- MoN2Ti (space group P-6m2, hexagonal), +0.5% [0001] uniaxial strain: DFT-PBE average strain perpendicular to the loading direction -0.136 %
- ordered Sn0.5Si0.5C (space group R3m, rhombohedral): optB88-vdW (remark: without LO-TO splitting) ω_max(Γ) 782 cm-1
- RuCoNi2Si8 (space group P2/m), -3% biaxial strain in the (001) plane: DFT-PBE N(E) within ~0.4 eV of EF 0.276 states/eV per atom, E_strained − E_unstrained 19.78 meV atom⁻¹, half-trace of the in-plane stress tensor (compression negative) -7.947 GPa
- InAlO3 (space group Cm), +0.8% biaxial strain in the (010) plane: PET-OMAD-S (machine-learned potential) average volume per atom 11.3 A^3/atom
- AgAl (space group P63/mmc): PET-OMat-S (machine-learned potential) average volume per atom 16.9 A^3/atom; vs experiment: AgAl (R-3m): volume = 17.18 Å³/atom (diffraction)
- HfO4V (space group R-3m, rhombohedral), constrained to the HfZrO4 lattice: DFT-PBEsol mean NN distance 2.149 Å, mean distance between the vanadium site and the 8 closest atoms 2.148 Å
- ordered NiGe0.25Si0.75 (space group R3, rhombohedral): DFT-PBE formation energy from the elements -0.32 eV/atom
- CN3Nb3Ti (space group P4/mmm, tetragonal), +1% equibiaxial strain in (001): DFT (r2SCAN) half-trace of the in-plane stress tensor (compression negative) 5.679 GPa
- Al3As2GaSb2 (space group Pm, monoclinic), under uniaxial strain of +2% in the [010] direction, other dimensions fixed: DFT (r2SCAN) theoretical bandgap energy 0.63 eV
- B1 lead sulfide, -0.75% [001] uniaxial strain: DFT (LDA) average volume per atom 24.9 A^3/atom; vs experiment: unstrained PbS (Fm-3m): volume = 25.86 Å³/atom (120 K, diffraction)
- LiTaO3 (lithium tantalate) (space group Cmcm, orthorhombic): SevenNet-0 (machine-learned potential) K0 65 GPa; vs experiment: LiTaO3 (trigonal, R3c): bulk modulus = 126.36 GPa (298 K, adiabatic, Hill average of single-crystal elastic constants)
- hexagonal gallium phosphide, +2% equibiaxial strain in (10-10): GFN1-xTB (tight binding) E_strained − E_unstrained 7.742 meV atom⁻¹, half-trace of the in-plane stress tensor (compression negative) 2.681 GPa